Simulation summary

[r2SCAN] Ga₂Na₂GeS₆ [Fdd2]: V/N = 24 Å^3/atom [measured: volume = 23.31 Å³/atom (293 K, diffraction)]